r2SCAN run on LaH2F in Fm-3m, No. 225 finished: calculated Eg^dir = 3.21 eV
r2SCAN run on TiP in P63/mmc finished: shear modulus μ = 98.4 GPa, elastic modulus = 241 GPa
r2SCAN+U run on Ti7F27 in C2, No. 5 (remark: the magnetic order is undecided) finished: highest magnetic moment on any atom = 0.71 Bohr magnetons, saturation magnetization = 0.02 T, ferromagnetic stabilization energy relative to the lowest competing magnetic order = 0.0 meV per magnetic atom
r2SCAN run on LiCu3O4 in Cmmm finished: net spin moment = 0.00 μB/atom
r2SCAN run on PbZn2O4 in Cmmm, No. 65 finished: calculated E_gap = 1.25 eV
HSE06 run on Cs2NiI2Br4 in I4/mmm, No. 139 finished: calculated Eg^dir = 1.48 eV
r2SCAN+rVV10 run on NbVOBr5 in P1, No. 1 finished: V/N = 26.9 Å3/atom
r2SCAN run on LuNi2Si2 in I4/mmm, No. 139 finished: V/N = 14.2 Å3/atom
r2SCAN+rVV10 run on GdAlO3 perovskite in Pnma finished: E_form = -3.66 eV per atom; vs observed: formation enthalpy = -1785 kJ/mol (perovskite, 298 K)
r2SCAN+U run on Fe2O(AsO4) in C2/c finished: V/N = 12.1 Å3/atom
PBE run on pyrite-type PtSb2 in Pa-3, No. 205 finished: mass per unit volume = 10.35 g cm⁻³, E_hull (compound itself excluded from the hull) = -143 meV atom⁻¹, cohesive energy (E_coh) = 4.11 eV per atom, DOS(EF) = 0.13 per eV per atom; vs observed: density = 10.91 g/cm³ (geversite, pyrite type)
r2SCAN+rVV10 run on Cu2HgI4 in I-42m finished: V/N = 32.2 Å3/atom; vs observed: Cu2HgI4 (P-42m): volume = 32.40 Å³/atom (diffraction)
PBE run on B3O3N in P6_3/m, No. 176 finished: net spin moment = 0.00 μB/atom
a learned potential, on a structure that the potential relaxed and DFT didn't run on Li4SiO4 in C2, No. 5 finished: volume of the MLFF-optimized structure without DFT optimization = 8.98 Å3/atom, energy of formation ΔEf from a machine-learned interatomic potential at the geometry optimized with that potential rather than DFT = -2.634 eV per atom, energy relative to competing phases from a machine-learning potential, on a geometry optimized with the potential but not with DFT = 47 meV atom⁻¹; vs observed: Li4SiO4 (P21/m): formation enthalpy = -552.5 kcal/mol (298 K)
r2SCAN run on Mg2Ag3 in C2/m, No. 12 finished: mass per unit volume = 6.88 g cm⁻³, E_hull (compound itself excluded from the hull) = 41 meV atom⁻¹, cohesive energy (E_coh) = 2.54 eV per atom, DOS(EF) = 0.27 per eV per atom
r2SCAN run on Ni2MnGe in I4/mmm, No. 139 finished: bulk modulus B0 = 166 GPa
r2SCAN+rVV10 run on cubic perovskite KMgH3 finished: E_form = -0.38 eV per atom
r2SCAN+rVV10 run on CaGeO2(OH)2 in Cc, No. 9 finished: V/N = 10.3 Å3/atom
PBE run on HfMo5Si4 in Amm2 finished: E_form = -0.35 eV per atom
r2SCAN run on Pb2GaTaO6 in Fm-3m, no spin finished: V/N = 12.5 Å3/atom
HSE06 run on CsTaF6 in R-3, No. 148 finished: calculated Eg^dir = 8.71 eV
r2SCAN+rVV10 run on K2HgIBr3 in P2_1, No. 4 finished: E_form = -1.30 eV per atom
r2SCAN+U run on BaFe(SO4)2 in C2/m, No. 12 finished: V/N = 14.2 Å3/atom
HSE06 run on CsSnICl2 in P4/mbm, No. 127 finished: V/N = 38.3 Å3/atom